First-principles data

| compound | space group | method | remark | formation energy [eV/atom] | expt. |
|---|---|---|---|---|---|
| CoPbF$_4$ | C2/m, monoclinic | hybrid DFT (HSE06) | doubtful: it includes the strain energy of another functional's geometry | -2.4 | - |
| NiRhSr$_2$Si$_2$ | P$\bar{4}$m2, tetragonal | DFT (r2SCAN) | - | -0.7 | - |
| AgHf$_2$As$_4$ | P$\bar{4}$m2, tetragonal | DFT (r2SCAN) | - | -0.6 | - |
| WNb$_3$Te$_2$S$_2$Se$_4$ | Pm, monoclinic | rev-vdW-DF2 | - | -0.8 | - |
| GaYbLi | P$\bar{6}$m2, hexagonal | DFT-PBEsol | - | -0.3 | - |
| PtNi | Amm2, orthorhombic | DFT (r2SCAN) | - | 0.0 | PtNi (P4/mmm): formation enthalpy = -19 kJ/mol, or -0.096 eV/atom (298 K, calorimetry) |
| Al$_2$MgSe$_2$Te$_2$ | C2, monoclinic | hybrid DFT (HSE06) | - | -0.9 | - |
| NiPt$_2$CoMn$_2$ | P4mm, tetragonal | DFT-PBEsol | not the ground state | -0.1 | - |
| C$_3$H$_3$BrN$_2$O$_3$ | P2$_1$/m, monoclinic | HSE06+D3(BJ) | doubtful: it includes the strain energy of another functional's geometry | -0.1 | - |
| YNa$_2$KCl$_6$ | R3, rhombohedral | DFT (r2SCAN) | - | -2.3 | - |
| CoCuAl2 | Cmme | DFT-PBEsol | - | -0.4 | - |
| Nb$_2$SrSe$_6$ | P$\bar{3}$1m, trigonal | hybrid DFT (HSE06) | - | -1.0 | - |
| Pt$_2$NbLi | P4/mmm, tetragonal | PET-OMAD-S (machine-learned potential) | - | -0.6 | - |
| MnAg9Au2 | P4/mmm | revTPSS | - | 0.0 | - |
| Mn$_4$P$_2$O$_9$ | Pnma, orthorhombic | DFT-PBEsol | - | -1.8 | - |
| SrPdAuAsSb | P4/nmm | hybrid DFT (HSE06) | doubtful: it includes the strain energy of another functional's geometry | -0.7 | - |